Computed values

When Cu5Ga2Y in Immm is calculated with r2SCAN meta-GGA, the unscreened plasma energy of free electrons is 5.88 eV, the least unscreened plasma energy over polarisations is 5.52 eV, the lowest plasmon is 13.73 eV, the plasmonic quality −ε1/ε2 at 633 nm is 1.7, the sunlight absorbed by an opaque piece is 27 % and the daylight through a 10 nm film is 43 %.
When SrZnGaAl2 in Imm2 is calculated with r2SCAN meta-GGA, the unscreened plasma energy of free electrons is 4.68 eV, the least unscreened plasma energy over polarisations is 3.07 eV, the lowest plasmon is 12.70 eV, the sunlight absorbed by an opaque piece is 42 %, the daylight through a 10 nm film is 17 % and the width of hyperbolic range is 0.00 eV.
When Cu4HfNi in F-43m is calculated with r2SCAN meta-GGA, the unscreened plasma energy of free electrons is 2.99 eV, the lowest plasmon is 8.89 eV, the plasmonic quality −ε1/ε2 at 633 nm is 0.07, the sunlight absorbed by an opaque piece is 39 %, the daylight through a 10 nm film is 21 % and the mean interband ε2 from 800 to 2500 nm is 42.
When BaGa2Si2Sr in P63/mmc is calculated with r2SCAN meta-GGA, the unscreened plasma energy of free electrons is 3.61 eV, the least unscreened plasma energy over polarisations is 2.51 eV, the lowest plasmon is 12.02 eV, the sunlight absorbed by an opaque piece is 58 %, the daylight through a 10 nm film is 32 % and the width of hyperbolic range is 0.13 eV.
When MnPSc in P-62m is calculated with r2SCAN meta-GGA, the unscreened plasma energy of free electrons is 1.92 eV, the least unscreened plasma energy over polarisations is 1.38 eV, the lowest plasmon is 18.10 eV, the sunlight absorbed by an opaque piece is 51 %, the daylight through a 10 nm film is 29 % and the width of hyperbolic range is 0.00 eV.
We ran r2SCAN meta-GGA on LaCuSiN in P4/nmm and found that its unscreened plasma energy of free electrons is 4.38 eV, its least unscreened plasma energy over polarisations is 2.35 eV, its lowest plasmon is 13.54 eV, its sunlight absorbed by an opaque piece is 54 %, its daylight through a 10 nm film is 46 % and its width of hyperbolic range is 0.48 eV.
When PdSnSr in P21/c is calculated with r2SCAN meta-GGA, the unscreened plasma energy of free electrons is 2.52 eV, the least unscreened plasma energy over polarisations is 1.79 eV, the lowest plasmon is 11.66 eV, the plasmonic quality −ε1/ε2 at 633 nm is 0.27, the sunlight absorbed by an opaque piece is 46 % and the daylight through a 10 nm film is 34 %.
We ran r2SCAN meta-GGA on CoNdSi3 in I4mm and found that its unscreened plasma energy of free electrons is 4.00 eV, its least unscreened plasma energy over polarisations is 3.32 eV, its lowest plasmon is 17.08 eV, its sunlight absorbed by an opaque piece is 43 %, its daylight through a 10 nm film is 18 % and its width of hyperbolic range is 0.00 eV.
When La6RhSe5 in C2/m is calculated with r2SCAN+rVV10, the unscreened plasma energy of free electrons is 1.87 eV, the least unscreened plasma energy over polarisations is 1.76 eV, the lowest plasmon is 11.61 eV, the sunlight absorbed by an opaque piece is 57 %, the daylight through a 10 nm film is 66 % and the width of hyperbolic range is 0.00 eV.
We ran r2SCAN meta-GGA on Mg4IrPdSi2 in P-6m2 and found that its unscreened plasma energy of free electrons is 4.89 eV, its least unscreened plasma energy over polarisations is 0.68 eV, its lowest plasmon is 16.57 eV, its sunlight absorbed by an opaque piece is 47 %, its daylight through a 10 nm film is 32 % and its width of hyperbolic range is 0.77 eV.
We ran r2SCAN meta-GGA on Hf3Rh3Zr2 in Immm and found that its unscreened plasma energy of free electrons is 4.17 eV, its least unscreened plasma energy over polarisations is 2.67 eV, its lowest plasmon is 12.25 eV, its plasmonic quality −ε1/ε2 at 633 nm is 0.30, its sunlight absorbed by an opaque piece is 39 % and its daylight through a 10 nm film is 24 %.
We ran r2SCAN+U on NiO4Rh in P2/m and found that its unscreened plasma energy of free electrons is 3.06 eV, its least unscreened plasma energy over polarisations is 2.25 eV, its lowest plasmon is 9.90 eV, its plasmonic quality −ε1/ε2 at 633 nm is 0.25, its sunlight absorbed by an opaque piece is 54 % and its daylight through a 10 nm film is 48 %.
We ran r2SCAN meta-GGA on Au7Ca2Sn2 in C2/m and found that its unscreened plasma energy of free electrons is 4.81 eV, its least unscreened plasma energy over polarisations is 4.11 eV, its lowest plasmon is 10.95 eV, its plasmonic quality −ε1/ε2 at 633 nm is 0.60, its sunlight absorbed by an opaque piece is 33 % and its daylight through a 10 nm film is 29 %.
We ran r2SCAN meta-GGA on LaPt3Sn in P4mm and found that its unscreened plasma energy of free electrons is 4.16 eV, its least unscreened plasma energy over polarisations is 4.09 eV, its lowest plasmon is 12.17 eV, its plasmonic quality −ε1/ε2 at 633 nm is 0.06, its sunlight absorbed by an opaque piece is 44 % and its daylight through a 10 nm film is 24 %.
We ran r2SCAN meta-GGA on Rh3ScSn2 in P-3m1 and found that its unscreened plasma energy of free electrons is 4.51 eV, its least unscreened plasma energy over polarisations is 3.74 eV, its lowest plasmon is 13.95 eV, its sunlight absorbed by an opaque piece is 49 %, its daylight through a 10 nm film is 30 % and its width of hyperbolic range is 0.00 eV.
We ran r2SCAN+U on Li2Fe3PtO8 in R-3m and found that its unscreened plasma energy of free electrons is 1.49 eV, its sunlight absorbed by an opaque piece is 82 %, its daylight through a 10 nm film is 78 %, its width of hyperbolic range is 0.00 eV and its mean interband ε2 from 800 to 2500 nm is 2.3.
We ran r2SCAN meta-GGA on PdRhSnZn in F-43m and found that its unscreened plasma energy of free electrons is 6.63 eV, its lowest plasmon is 13.07 eV, its plasmonic quality −ε1/ε2 at 633 nm is 0.20, its sunlight absorbed by an opaque piece is 39 %, its daylight through a 10 nm film is 44 % and its mean interband ε2 from 800 to 2500 nm is 9.7.
When BaIrPdGe2 in I-4m2 is calculated with r2SCAN meta-GGA, the unscreened plasma energy of free electrons is 3.63 eV, the least unscreened plasma energy over polarisations is 2.60 eV, the lowest plasmon is 11.95 eV, the plasmonic quality −ε1/ε2 at 633 nm is 0.27, the sunlight absorbed by an opaque piece is 48 % and the daylight through a 10 nm film is 33 %.
When HfRu4Ti5 in P4/mmm is calculated with r2SCAN meta-GGA, the unscreened plasma energy of free electrons is 3.44 eV, the least unscreened plasma energy over polarisations is 2.51 eV, the lowest plasmon is 10.89 eV, the sunlight absorbed by an opaque piece is 42 %, the daylight through a 10 nm film is 13 % and the width of hyperbolic range is 0.00 eV.
When Ga3IrLa2 in Cm is calculated with r2SCAN meta-GGA, the unscreened plasma energy of free electrons is 3.14 eV, the least unscreened plasma energy over polarisations is 2.36 eV, the lowest plasmon is 13.49 eV, the plasmonic quality −ε1/ε2 at 633 nm is 0.04, the sunlight absorbed by an opaque piece is 42 % and the daylight through a 10 nm film is 25 %.
When Al8Cu4Tb in I4/mmm is calculated with r2SCAN meta-GGA, the unscreened plasma energy of free electrons is 4.50 eV, the least unscreened plasma energy over polarisations is 4.42 eV, the lowest plasmon is 16.30 eV, the plasmonic quality −ε1/ε2 at 633 nm is 0.09, the sunlight absorbed by an opaque piece is 33 % and the daylight through a 10 nm film is 13 %.
Experimentally, In (I4/mmm) has a plasma energy of 10.9 eV (unrestricted Drude plus two-Lorentz fit). We ran r2SCAN meta-GGA on In in Im-3m and found that its unscreened plasma energy of free electrons is 10.74 eV, its lowest plasmon is 10.95 eV, its plasmonic quality −ε1/ε2 at 633 nm is 3.6, its sunlight absorbed by an opaque piece is 9 %, its daylight through a 10 nm film is 15 % and its mean interband ε2 from 800 to 2500 nm is 41.
We ran r2SCAN meta-GGA on Zr4ZnO2 in Cmcm and found that its unscreened plasma energy of free electrons is 2.96 eV, its least unscreened plasma energy over polarisations is 2.49 eV, its lowest plasmon is 15.08 eV, its plasmonic quality −ε1/ε2 at 633 nm is 0.00, its sunlight absorbed by an opaque piece is 43 % and its daylight through a 10 nm film is 25 %.
When Ga2Pd2Sc in Pmmn is calculated with r2SCAN meta-GGA, the unscreened plasma energy of free electrons is 4.73 eV, the least unscreened plasma energy over polarisations is 3.75 eV, the lowest plasmon is 12.14 eV, the plasmonic quality −ε1/ε2 at 633 nm is 0.32, the sunlight absorbed by an opaque piece is 39 % and the daylight through a 10 nm film is 32 %.
We ran r2SCAN+rVV10 on GeP in P-3m1 and found that its unscreened plasma energy of free electrons is 2.91 eV, its lowest plasmon is 18.23 eV, its interband onset is 0.65 eV, its sunlight absorbed by an opaque piece is 48 %, its daylight through a 10 nm film is 17 % and its width of hyperbolic range is 0.00 eV.
When Ag5Ca4Y in P4/mmm is calculated with r2SCAN meta-GGA, the unscreened plasma energy of free electrons is 5.34 eV, the least unscreened plasma energy over polarisations is 4.87 eV, the lowest plasmon is 10.23 eV, the plasmonic quality −ε1/ε2 at 633 nm is 0.81, the sunlight absorbed by an opaque piece is 31 % and the daylight through a 10 nm film is 52 %.
When Ge2LuMn2 in I4/mmm is calculated with r2SCAN meta-GGA, the unscreened plasma energy of free electrons is 2.48 eV, the lowest plasmon is 16.92 eV, the sunlight absorbed by an opaque piece is 50 %, the daylight through a 10 nm film is 28 % and the mean interband ε2 from 800 to 2500 nm is 26.
When AuSr2Zn7 in P-4m2 is calculated with r2SCAN meta-GGA, the unscreened plasma energy of free electrons is 5.41 eV, the least unscreened plasma energy over polarisations is 4.58 eV, the lowest plasmon is 10.40 eV, the plasmonic quality −ε1/ε2 at 633 nm is 1.2, the sunlight absorbed by an opaque piece is 25 % and the daylight through a 10 nm film is 31 %.
We ran r2SCAN meta-GGA on YZr2Ni9 in P4/mmm and found that its unscreened plasma energy of free electrons is 3.36 eV, its least unscreened plasma energy over polarisations is 3.17 eV, its lowest plasmon is 9.86 eV, its sunlight absorbed by an opaque piece is 42 %, its daylight through a 10 nm film is 11 % and its width of hyperbolic range is 0.00 eV.
We ran r2SCAN meta-GGA on Al4Au2Sr3 in C2/m and found that its unscreened plasma energy of free electrons is 4.17 eV, its least unscreened plasma energy over polarisations is 3.57 eV, its lowest plasmon is 11.21 eV, its plasmonic quality −ε1/ε2 at 633 nm is 1.5, its sunlight absorbed by an opaque piece is 34 % and its daylight through a 10 nm film is 53 %.
When Ag2Au9Sn in P4/mmm is calculated with r2SCAN meta-GGA, the unscreened plasma energy of free electrons is 6.83 eV, the least unscreened plasma energy over polarisations is 6.59 eV, the plasmonic quality −ε1/ε2 at 633 nm is 1.5, the sunlight absorbed by an opaque piece is 23 %, the daylight through a 10 nm film is 37 % and the width of hyperbolic range is 0.00 eV.
When MgSc3 in P4/mmm is calculated with r2SCAN meta-GGA, the unscreened plasma energy of free electrons is 2.73 eV, the least unscreened plasma energy over polarisations is 2.45 eV, the lowest plasmon is 4.86 eV, the width of clear window above plasmon is 0.00 eV, the plasmonic quality −ε1/ε2 at 633 nm is 0.29 and the sunlight absorbed by an opaque piece is 43 %.